| Crystal | Space group | Case | Functional | Remark | Maximum zone-center phonon frequency (no LO-TO splitting) [1/cm] | experiment |
|---|---|---|---|---|---|---|
| cinnabar-type HgTe | - | - | hybrid DFT (HSE06) | without LO-TO splitting | 183 | HgTe (zinc blende, F-43m): highest zone-centre phonon = 116 cm⁻¹ (film, 1.5 K, resonant Raman scattering) |
| MgTa2O6 | P42/mnm | +1.6% uniaxial strain along [110] | DFT (r2SCAN) | without LO-TO splitting | 880 | - |
| In3Ga2AlP6 | P-4m2 | - | DFT (PBEsol) | without LO-TO splitting | 428 | - |
| Zr4CdGa | I422 | - | DFT (PBEsol) | without LO-TO splitting | 261 | - |
| Y2ZnTiO6 | R-3 | - | r2SCAN+D3(BJ)-ATM | without LO-TO splitting | 737 | - |
| Sn3InO | Pm-3m | +1% (001) biaxial strain | SevenNet-l3i5 (machine-learned potential) | without LO-TO splitting | 85 | - |
| TaNb2C3 | P4/nmm | - | DFT (PBEsol) | without LO-TO splitting | 625 | - |
| AgCu2Pt | Ama2 | - | PET-MAD-S 1.6 (machine-learned potential) | without LO-TO splitting | 220 | - |
| ordered MgS0.5Te0.5 | Pmn21 | 1.5 GPa | DFT (r2SCAN) | without LO-TO splitting | 351 | - |
| La2CdCuSi2 | P-6m2 | - | hybrid DFT (HSE06) | without LO-TO splitting | 327 | - |
| ZrOTe | P4/nmm | - | DFT (PBEsol) | without LO-TO splitting | 541 | - |
| YZr4O9 | P1 | 2.5 GPa | DFT (r2SCAN) | without LO-TO splitting | 660 | - |